First-principles data

AuCu3 (I4/mmm), +4.5% uniaxial strain along [001] by r²SCAN => N(E) within ~0.2 eV of EF 0.267 states/eV per atom, Fermi velocity averaged over the Fermi surface 11.00 10⁵ m/s, E_strain 6.420 meV/atom, uniaxial stress (+ tensile, − compressive) 3.864 GPa
FeMg6Ge2 (P-62m) by PBEsol => N(E) within ~0.2 eV of EF 0.438 states/eV per atom, near-EF spin polarization -13.61 %, G_VRH 31.34 GPa, Young's modulus (Voigt–Reuss–Hill average) 79.27 GPa, C11 120.2 GPa, C12 34.80 GPa
tetragonal Lu₄CuIn₃ (P4/mmm), +1.6% (001) biaxial strain by PBEsol (remark: doubtful) => N(E) within ~0.2 eV of EF 0.677 states/eV per atom, E_strain 2.831 meV/atom
WP4 (C2/c) by HSE06 => N(E) within ~0.2 eV of EF 0.044 states/eV per atom
monoclinic W₄CuAgGa₂ (Pm), (001) plane strained biaxially by +3%, remaining dimensions unchanged by HSEsol => N(E) within ~0.2 eV of EF 0.321 states/eV per atom, E_strain 33.90 meV/atom, mean biaxial stress (tension positive) 11.53 GPa
hexagonal Zr₄GaSiC₂ (P6̄m2) by MS2 => N(E) within ~0.2 eV of EF 0.347 states/eV per atom
tetragonal Pd₄Ag₂MgZn (P4/mmm) by r²SCAN => N(E) within ~0.2 eV of EF 0.251 states/eV per atom, G_VRH 39.86 GPa, Young's modulus (Voigt–Reuss–Hill average) 108.8 GPa, C11 189.4 GPa, C12 84.42 GPa, C13 126.8 GPa
tetragonal IrCoAl₂ (P4/mmm), +1% (001) biaxial strain by r²SCAN => N(E) within ~0.2 eV of EF 0.203 states/eV per atom, Fermi velocity averaged over the Fermi surface 6.615 10⁵ m/s, near-EF spin polarization 33.22 %, largest atomic spin magnetic moment 0.646 μ_B, E_strain 3.051 meV/atom, mean biaxial stress (tension positive) 4.021 GPa
A15 W by AM05 (remark: doubtful) => N(E) within ~0.2 eV of EF 0.358 states/eV per atom
hexagonal ZrVS₂Se₂ (P6̄m2), at the lattice parameters of MoVS₂Se₂ by HSE06+D3(BJ) => N(E) within ~0.2 eV of EF 0.260 states/eV per atom, near-EF spin polarization -10.56 %, largest atomic spin magnetic moment 1.080 μ_B
cubic TiMo₃ (Fm3̄m), at 5 GPa by WC => N(E) within ~0.2 eV of EF 0.778 states/eV per atom, Fermi velocity averaged over the Fermi surface 5.843 10⁵ m/s
B2 RhAl (Pm-3m), -0.75% biaxial strain in the (001) plane by LAK => N(E) within ~0.2 eV of EF 0.266 states/eV per atom, Fermi velocity averaged over the Fermi surface 5.651 10⁵ m/s, E_strain 1.866 meV/atom, mean biaxial stress (tension positive) -2.792 GPa
tetragonal La₄O₃ (I4/mmm), (001) plane strained biaxially by +1%, remaining dimensions unchanged by TPSS => N(E) within ~0.2 eV of EF 0.706 states/eV per atom
hexagonal AuNiSn (P6̄2m) by MS-PBEl => N(E) within ~0.2 eV of EF 0.563 states/eV per atom
YCo2Al2 (I4/mmm) by r²SCAN+rVV10 => N(E) within ~0.2 eV of EF 0.803 states/eV per atom
trigonal Zr₂C (P3̄m1) by HSE06 => N(E) within ~0.2 eV of EF 0.376 states/eV per atom, Fermi velocity averaged over the Fermi surface 4.737 10⁵ m/s
orthorhombic Zr₂WGe₆ (C222) by HSEsol => N(E) within ~0.2 eV of EF 0.195 states/eV per atom
MgHf2B6 (P6/mmm) by GAM => N(E) within ~0.2 eV of EF 0.149 states/eV per atom
D019 Fe3Ge (P63/mmc), -3.6% biaxial strain in the (0001) plane by LDA => N(E) within ~0.2 eV of EF 1.024 states/eV per atom, near-EF spin polarization 0.35 %, largest atomic spin magnetic moment 1.585 μ_B, E_strain 32.13 meV/atom, mean biaxial stress (tension positive) -15.44 GPa [measured: unstrained Fe3Ge (hexagonal kagome, Mn3Sn type, P63/mmc): ordered moment = 2 μB (for Fe)]
T′-La₂CuO₄, +0.8% (100) biaxial strain by PBEsol => N(E) within ~0.2 eV of EF 0.119 states/eV per atom, E_strain 0.927 meV/atom, mean biaxial stress (tension positive) 1.589 GPa
Rb3MnH6 (Fm-3m) by BLYP => N(E) within ~0.2 eV of EF 0.743 states/eV per atom, near-EF spin polarization -99.98 %, largest atomic spin magnetic moment 2.127 μ_B
rhombohedral ZrTiV₃Co (R3m) by HSE03 => N(E) within ~0.2 eV of EF 0.407 states/eV per atom
Hf3V2C3N2 (I4/mmm), on the lattice of Hf3Nb2C3N2 by PBEsol => N(E) within ~0.2 eV of EF 0.525 states/eV per atom, G_VRH 150.9 GPa, Young's modulus (Voigt–Reuss–Hill average) 360.8 GPa, C11 430.3 GPa, C12 117.0 GPa, C13 85.64 GPa
orthorhombic Ca₂CuO₃ (Immm), at 15 GPa by HSE06 => N(E) within ~0.2 eV of EF 0.082 states/eV per atom